Simulation summary

## Ba4P2O (Cmce), (001) in-plane biaxial strain of -1%
optB88-vdW results
computed E_g (direct): 1.257 eV

## Ru3InSiGe (I4/mmm)
r2SCAN results
remark: without LO-TO splitting
highest phonon wavenumber at q = 0 (without LO–TO splitting): 343 cm-1

## Sn2Cd3SSe4 (Imm2)
PET-OMat-S (machine-learned potential) results
lowest Γ-point phonon frequency excluding acoustic modes (imaginary reported as negative): 18.60 cm-1

## La6Zn4AlGa (I4/mmm)
rev-vdW-DF2 results
remark: doubtful: it includes the strain energy of another functional's geometry
formation enthalpy: -0.38 eV per atom

## Ca2CuO3 (dicalcium cuprate) (Immm), (100) in-plane biaxial strain of -1%
r2SCAN results
remark: without LO-TO splitting
highest phonon wavenumber at q = 0 (without LO–TO splitting): 696 cm-1
experiment: unstrained Ca2CuO3 (Immm): highest zone-centre phonon = 670 cm⁻¹ (powder, FTIR transmission)

## La2CdO2 (I4/mmm), on the lattice of La2ZnO2
PBEsol results
electronic density of states near the Fermi level (within about 0.2 eV): 0.585 states/eV per atom

## NaRhSe2 (R-3m), lattice parameters set to NaRhS2 values
PBEsol results
remark: without LO-TO splitting
highest phonon wavenumber at q = 0 (without LO–TO splitting): 282 cm-1

## GeBiTe3 (R-3), uniaxial strain ε = +3% along [1-100]
HSE06+D3(BJ) results
computed E_g (direct): 0.535 eV
strain-induced change in total energy: 4.027 meV atom⁻¹
σ (uniaxial, tension positive): 1.367 GPa

## wurtzite ZnS (P63mc), -4.5% uniaxial strain along [1-100]
PBEsol results
strain-induced change in total energy: 12.07 meV atom⁻¹
σ (uniaxial, tension positive): -4.085 GPa

## zircon-type scandium orthovanadate, under an applied pressure of 6 GPa
PBE0+SOC results
computed E_g: 4.97 eV
experiment: ScVO4 (I41/amd) at ambient pressure: optical gap = 3.49 eV (77 K, lowest band of the luminescence excitation spectrum)

## MgCdZnO3 (P-3m1)
PBEsol+SOC results
computed E_g: 1.04 eV

## HfZrSnSe6 (R3)
PBEsol results
electronic density of states near the Fermi level (within about 0.2 eV): 0.154 states/eV per atom